[PBEsol] t-VLaO4: mean lattice thermal conductivity at 300 K = 7.700 W/(m K), lattice thermal conductivity across the c axis at 300 K = 6.817 W/(m K), lattice thermal conductivity along the c axis at 300 K = 9.467 W/(m K), mean lattice thermal conductivity at 300 K with a single isotope of each element = 7.706 W/(m K)
[PET-OMAD-S (machine-learned potential)] BaMg2O3 [Immm], at 2 GPa: mean lattice thermal conductivity at 300 K = 9.128 W/(m K), mean lattice thermal conductivity at 300 K with a single isotope of each element = 9.319 W/(m K)
[PET-MAD-S 1.6 (machine-learned potential)] wurtzite GaP, ε_biax = +1.5% in the (11-20) plane: mean lattice thermal conductivity at 300 K = 79.10 W/(m K), lattice thermal conductivity across the c axis at 300 K = 81.81 W/(m K), lattice thermal conductivity along the c axis at 300 K = 73.69 W/(m K), mean lattice thermal conductivity at 300 K with a single isotope of each element = 84.54 W/(m K); vs experiment: GaP (F-43m): thermal conductivity 0.77 W/(cm K) (300 K, n-type); unstrained GaP (F-43m): thermal conductivity 0.8 W/(cm K), or 80 W/(m K); unstrained GaP (zincblende, F-43m): thermal conductivity 77 W/(m K) (298 K)
[PET-OMat-S (machine-learned potential)] Zn2MgSe2Te [Cm, monoclinic]: mean lattice thermal conductivity at 300 K = 8.725 W/(m K), mean lattice thermal conductivity at 300 K with a single isotope of each element = 9.015 W/(m K)
[r2SCAN] SnTiO4 [I-4m2, tetragonal] (remark: doubtful: two programs disagree under PBEsol): mean lattice thermal conductivity at 300 K = 11.47 W/(m K), mean lattice thermal conductivity at 300 K with a single isotope of each element = 11.57 W/(m K)
[PET-OMAD-S+D3(BJ) (machine-learned potential)] C40 CrSi2 [P6222, hexagonal], uniaxial strain ∥ [0001]: -1.2%: mean lattice thermal conductivity at 300 K = 30.57 W/(m K), lattice thermal conductivity across the c axis at 300 K = 28.25 W/(m K), lattice thermal conductivity along the c axis at 300 K = 35.22 W/(m K), mean lattice thermal conductivity at 300 K with a single isotope of each element = 31.98 W/(m K); vs experiment: unstrained CrSi2 (P6222): thermal conductivity 10.6 W/(m K) (293 K), thermal conductivity 10.5 W/(m K) (single crystal, in the basal plane, 300 K, less the electrons' part), thermal conductivity 14.5 W/(m K) (single crystal, along c, 300 K, less the electrons' part)
[PET-OMat-S (machine-learned potential)] anhydrite (CaSO4), uniaxial strain ∥ [100]: -1.6%: mean lattice thermal conductivity at 300 K = 4.825 W/(m K), mean lattice thermal conductivity at 300 K with a single isotope of each element = 4.858 W/(m K); vs experiment: unstrained CaSO4 (anhydrite, Cmcm): thermal conductivity 5.6 W/(m K) (298 K, k11 tensor component)
[PET-OMat-S (machine-learned potential)] AlGa3N3As [R3m, rhombohedral]: mean lattice thermal conductivity at 300 K = 24.60 W/(m K), lattice thermal conductivity across the c axis at 300 K = 24.17 W/(m K), lattice thermal conductivity along the c axis at 300 K = 25.48 W/(m K), mean lattice thermal conductivity at 300 K with a single isotope of each element = 25.09 W/(m K)
[PET-OMAD-S (machine-learned potential)] α-SnS [Pnma], +2% biaxial strain in the (100) plane (remark: doubtful: it relaxed to a cell whose proportions differ from the given one's by over 8%): mean lattice thermal conductivity at 300 K = 1.615 W/(m K), mean lattice thermal conductivity at 300 K with a single isotope of each element = 1.633 W/(m K); vs experiment: unstrained SnS (Pnma): thermal conductivity 3.03 W/(m K) (single crystal, 298 K, lattice part, before Se alloying)
[r2SCAN] Sc2S2Te [Immm] (remark: doubtful): mean lattice thermal conductivity at 300 K = 7.050 W/(m K), mean lattice thermal conductivity at 300 K with a single isotope of each element = 7.122 W/(m K)
[PET-OMAD-S (machine-learned potential)] chalcopyrite GaCuSe2: mean lattice thermal conductivity at 300 K = 7.539 W/(m K), lattice thermal conductivity across the c axis at 300 K = 7.374 W/(m K), lattice thermal conductivity along the c axis at 300 K = 7.869 W/(m K), mean lattice thermal conductivity at 300 K with a single isotope of each element = 7.612 W/(m K)
[PET-MAD-S 1.6+D3(BJ) (machine-learned potential)] AlSbO4 [Cmmm]: mean lattice thermal conductivity at 300 K = 44.73 W/(m K), mean lattice thermal conductivity at 300 K with a single isotope of each element = 45.20 W/(m K)
[PET-MAD-S 1.6+D3(BJ) (machine-learned potential)] In3GaN4 [P-43m]: mean lattice thermal conductivity at 300 K = 72.23 W/(m K), mean lattice thermal conductivity at 300 K with a single isotope of each element = 73.56 W/(m K)
[PET-MAD-S 1.6+D3(BJ) (machine-learned potential)] GaAl2P3 [I-4m2], -2% biaxial strain in the (001) plane: mean lattice thermal conductivity at 300 K = 51.13 W/(m K), lattice thermal conductivity across the c axis at 300 K = 57.12 W/(m K), mean lattice thermal conductivity at 300 K with a single isotope of each element = 52.36 W/(m K)
[PET-OMat-S (machine-learned potential)] ZnMg4O5 [I4/mmm, tetragonal], at 3 GPa: mean lattice thermal conductivity at 300 K = 17.65 W/(m K), lattice thermal conductivity across the c axis at 300 K = 20.11 W/(m K), mean lattice thermal conductivity at 300 K with a single isotope of each element = 18.38 W/(m K)
[r2SCAN] MgSc2O4 [Fd-3m]: mean lattice thermal conductivity at 300 K = 24.67 W/(m K), mean lattice thermal conductivity at 300 K with a single isotope of each element = 24.87 W/(m K)
[PBEsol] zinc-blende MgSe [F-43m]: mean lattice thermal conductivity at 300 K = 18.38 W/(m K), mean lattice thermal conductivity at 300 K with a single isotope of each element = 19.68 W/(m K)
[PET-OMAD-S (machine-learned potential)] AgScO2 [P63/mmc, hexagonal], ε_biax = +0.5% in the (0001) plane: mean lattice thermal conductivity at 300 K = 16.44 W/(m K), lattice thermal conductivity across the c axis at 300 K = 14.19 W/(m K), lattice thermal conductivity along the c axis at 300 K = 20.95 W/(m K), mean lattice thermal conductivity at 300 K with a single isotope of each element = 16.50 W/(m K)
[PBEsol] cubic SrCl2: mean lattice thermal conductivity at 300 K = 2.953 W/(m K), mean lattice thermal conductivity at 300 K with a single isotope of each element = 2.977 W/(m K); vs experiment: thermal conductivity 2.2074 W/(m K) (ceramic, 299.01 K, hot pressed with 3 vol% TiO2, corrected for TiO2 and radiation, radial heat flow)
[PET-MAD-S 1.6+D3(BJ) (machine-learned potential)] GaAlN2 [P4/mmm], +3% uniaxial strain along [100]: mean lattice thermal conductivity at 300 K = 16.32 W/(m K), lattice thermal conductivity across the c axis at 300 K = 17.47 W/(m K), lattice thermal conductivity along the c axis at 300 K = 14.02 W/(m K), mean lattice thermal conductivity at 300 K with a single isotope of each element = 16.42 W/(m K)
[PET-OMat-S (machine-learned potential)] diamond cubic Si [Fd-3m]: mean lattice thermal conductivity at 300 K = 150.9 W/(m K), mean lattice thermal conductivity at 300 K with a single isotope of each element = 160.0 W/(m K); vs experiment: thermal conductivity 148 W/(m K) (diamond)
[PET-OMat-S (machine-learned potential)] Hf3GeO8 [Pmmm, orthorhombic]: mean lattice thermal conductivity at 300 K = 10.21 W/(m K), mean lattice thermal conductivity at 300 K with a single isotope of each element = 10.26 W/(m K)
[r2SCAN] MgS [P42/mnm, tetragonal]: mean lattice thermal conductivity at 300 K = 20.14 W/(m K), lattice thermal conductivity across the c axis at 300 K = 17.80 W/(m K), lattice thermal conductivity along the c axis at 300 K = 24.84 W/(m K), mean lattice thermal conductivity at 300 K with a single isotope of each element = 20.86 W/(m K)
[r2SCAN] diamond-cubic Ge, at 1 GPa: mean lattice thermal conductivity at 300 K = 63.66 W/(m K), mean lattice thermal conductivity at 300 K with a single isotope of each element = 72.19 W/(m K); vs experiment: Ge (diamond, Fd-3m) at ambient pressure: thermal conductivity 59.9 W/(m K) (300 K)
[r2SCAN] In8P7As [F-43m] (remark: doubtful): mean lattice thermal conductivity at 300 K = 40.28 W/(m K), mean lattice thermal conductivity at 300 K with a single isotope of each element = 40.49 W/(m K)
[r2SCAN] ZnBeTe2 [P-4m2, tetragonal], uniaxial strain ∥ [110]: +0.8%: mean lattice thermal conductivity at 300 K = 20.04 W/(m K), lattice thermal conductivity across the c axis at 300 K = 21.14 W/(m K), lattice thermal conductivity along the c axis at 300 K = 17.85 W/(m K), mean lattice thermal conductivity at 300 K with a single isotope of each element = 22.07 W/(m K)
[PET-MAD-S 1.6 (machine-learned potential)] MgZn2S3 [Pmn21]: mean lattice thermal conductivity at 300 K = 15.72 W/(m K), mean lattice thermal conductivity at 300 K with a single isotope of each element = 16.45 W/(m K)
[PET-OMat-S (machine-learned potential)] ZrS2 [I4/m, tetragonal]: mean lattice thermal conductivity at 300 K = 2.232 W/(m K), lattice thermal conductivity across the c axis at 300 K = 1.417 W/(m K), lattice thermal conductivity along the c axis at 300 K = 3.861 W/(m K), mean lattice thermal conductivity at 300 K with a single isotope of each element = 2.240 W/(m K); vs experiment: ZrS2 (P-3m1): thermal conductivity 2.22 W/(m K)
[PET-OMat-S (machine-learned potential)] Li2BaCaAs2 [P-3m1] (remark: doubtful): mean lattice thermal conductivity at 300 K = 1.448 W/(m K), lattice thermal conductivity across the c axis at 300 K = 1.743 W/(m K), lattice thermal conductivity along the c axis at 300 K = 0.856 W/(m K), mean lattice thermal conductivity at 300 K with a single isotope of each element = 1.461 W/(m K)
[PET-OMat-S (machine-learned potential)] LiNbO3-type MgSiO3, at 6 GPa: mean lattice thermal conductivity at 300 K = 18.79 W/(m K), lattice thermal conductivity across the c axis at 300 K = 19.23 W/(m K), lattice thermal conductivity along the c axis at 300 K = 17.90 W/(m K), mean lattice thermal conductivity at 300 K with a single isotope of each element = 19.09 W/(m K); vs experiment: MgSiO3 (enstatite, Pbca) at ambient pressure: thermal conductivity 4.34 W/(m K) (293 K)
[PET-OMat-S (machine-learned potential)] wurtzite-derived Mg2PN3, ε_biax = +1% in the (100) plane: mean lattice thermal conductivity at 300 K = 22.05 W/(m K), mean lattice thermal conductivity at 300 K with a single isotope of each element = 22.59 W/(m K)
[PET-OMat-S (machine-learned potential)] Al2In3Sb5 [I-4m2, tetragonal]: mean lattice thermal conductivity at 300 K = 8.602 W/(m K), lattice thermal conductivity across the c axis at 300 K = 9.949 W/(m K), mean lattice thermal conductivity at 300 K with a single isotope of each element = 8.650 W/(m K)